{"formula": "Ta5VCr2", "sg": "I4/mmm", "xc": "HSE06 hybrid DFT", "vL (polycrystal) [km s⁻¹]": 4.253, "polycrystalline shear wave velocity [km s⁻¹]": 1.458, "Debye temperature (elastic) [K]": 196.6}
{"formula": "cubic BaZrO3", "sg": "Pm-3m", "xc": "r2SCAN meta-GGA", "vL (polycrystal) [km s⁻¹]": 6.940, "polycrystalline shear wave velocity [km s⁻¹]": 4.035, "Debye temperature (elastic) [K]": 542.0, "measured": "Debye temperature = 544 K (from elastic constants, ultrasonic pulse echo)"}
{"formula": "TaRuCoZn", "sg": "F-43m", "xc": "SevenNet-0 (machine-learned potential)", "vL (polycrystal) [km s⁻¹]": 4.606, "polycrystalline shear wave velocity [km s⁻¹]": 1.780, "Debye temperature (elastic) [K]": 249.1}
{"formula": "Ni2AuCu", "sg": "P4mm", "xc": "DFT (PBEsol)", "vL (polycrystal) [km s⁻¹]": 4.551, "polycrystalline shear wave velocity [km s⁻¹]": 2.057, "Debye temperature (elastic) [K]": 298.8}